## antiperovskite Mg3PN
HSE results
theoretical min. direct gap: 2.50 eV

## VClF2 (P42/mnm)
r²SCAN results
total magnetic moment per atom: 0.50 μB/atom

## BaAs2 (Pc, no. 7)
r²SCAN results
volume: 30.2 Å^3/atom
experimental value: volume = 28.99 Å³/atom (diffraction)

## AgMnF5 (C2/c, no. 15)
r2SCAN+U results
heat of formation: -2.18 eV per atom

## TiCoBi (F-43m, no. 216)
HSE results
theoretical E_gap: 1.15 eV

## Tm2Ir3Cu (R-3m, no. 166)
GGA-PBEsol results
volume: 16.6 Å^3/atom

## Cs2VBr6 (I4/mmm, no. 139)
r2SCAN+U results
remark: the magnetic order is undecided
total magnetic moment per atom: 0.11 μB/atom

## (H3O)CaF3 (R3c, no. 161)
GGA-PBE results
heat of formation: -2.26 eV per atom

## KMg2(CO3)2(HCO3)·2H2O (P1)
PBE0 results
theoretical E_gap: 7.19 eV

## LaPd3S4 (Pm-3n, no. 223)
r²SCAN results
total magnetic moment per atom: 0.00 μB/atom

## CsCoF4 (Cmcm)
r2SCAN+U results
site magnetic moment (max.): 3.06 μB
magnetization: 0.00 T
energy gain of the FM state over the most stable alternative spin configuration: -118 meV per magnetic atom

## Mn(CN)2 (P-43m, no. 215)
r2SCAN+rVV10 results
ρ: 1.60 g/cm3
formation energy with respect to competing phases: 425 meV atom⁻¹
cohesive energy of the solid: 5.54 eV per atom

## ordered KBr0.5Cl0.5 (R-3m, no. 166)
HSEsol results
volume: 32.7 Å^3/atom

## LiYCdTe3 (R3m, no. 160)
r2SCAN+rVV10 results
heat of formation: -1.16 eV per atom

## ZrO2 (C2/m, no. 12)
HSE results
theoretical E_gap: 6.04 eV
experimental value: ZrO2 (P21/c): band gap = 5.5 eV

## Zn2Fe2O5 (P63/mmc, no. 194)
r2SCAN+U results
stabilization energy of the most stable spin configuration found, collinear or not, relative to the trial's own configuration: 16.1 meV per magnetic atom
noncollinear stabilization energy with the crystal structure held fixed: 16.9 meV per magnetic atom
spin-spin angle θij of the nearest noncollinear pair: 120 deg
noncollinear (NCL) energy gain ΔE vs. the lowest collinear (CL) state: 15.4 meV per magnetic atom
EFM − E_min (minimum over collinear and non-collinear orders): 165 meV per magnetic atom
μ₀M (noncollinearity allowed): 0.00 T

## SrFe2OS2 (Pmmn)
r²SCAN results
total magnetic moment per atom: 0.00 μB/atom

## AgInI2 (I4/mcm)
HSE results
theoretical E_gap: 1.09 eV

## Ba3Tm2S6 (I4/mmm, no. 139)
HSE results
ρ: 4.80 g/cm3
formation energy with respect to competing phases: 87 meV atom⁻¹

## PtSn2O6 (Pnnm, no. 58)
r²SCAN results
ρ: 7.38 g/cm3
formation energy with respect to competing phases: 75 meV atom⁻¹
cohesive energy of the solid: 4.63 eV per atom

## AgO (R-3, no. 148)
r²SCAN results
ρ: 7.88 g/cm3
formation energy with respect to competing phases: 34 meV atom⁻¹
cohesive energy of the solid: 2.98 eV per atom
D(EF): 0.57 per eV per atom
experimental value: AgO (P21/c): density = 7.483 g/cm³ (298 K)

## Zr3C2N (Immm, no. 71)
r²SCAN results
modulus of elasticity in shear: 186 GPa
elastic modulus (E): 444 GPa

## Sc2Be3Ga (R-3m, no. 166)
r²SCAN results
site magnetic moment (max.): 0.14 μB
magnetization: 0.08 T
magnitude of the spin polarization at the Fermi level: 32 %
energy gain of the FM state over the most stable alternative spin configuration: 2 meV per magnetic atom

## KSc2InSe4 (P2/m, no. 10)
HSE results
theoretical min. direct gap: 1.26 eV

## Cu3AsS4 (I-42m), compare: mixture
LDA against the same mixture results
LDA energy relative to the mixture of competing phases: 25 meV atom⁻¹

## AgNiF4 (P2/c, no. 13)
r2SCAN+U results
ρ: 5.26 g/cm3
formation energy with respect to competing phases: 43 meV atom⁻¹

## CaBeSi (P63/mmc, no. 194)
r²SCAN results
modulus of elasticity in shear: 57.6 GPa
elastic modulus (E): 134 GPa

## Na5InS4 (P21/m)
HSE results
theoretical E_gap: 3.06 eV

## Ba3Si2B6O16 (P-1, no. 2)
r²SCAN results
theoretical E_gap: 6.25 eV

## KMgFeH7 (Cmme, no. 67)
GGA-PBE results
heat of formation: -0.19 eV per atom

## NbI2Cl (C2/m, no. 12)
r2SCAN+rVV10 results
volume: 31.0 Å^3/atom

## Au3In2Bi (R-3m)
r²SCAN results
formation energy with respect to competing phases: 4 meV atom⁻¹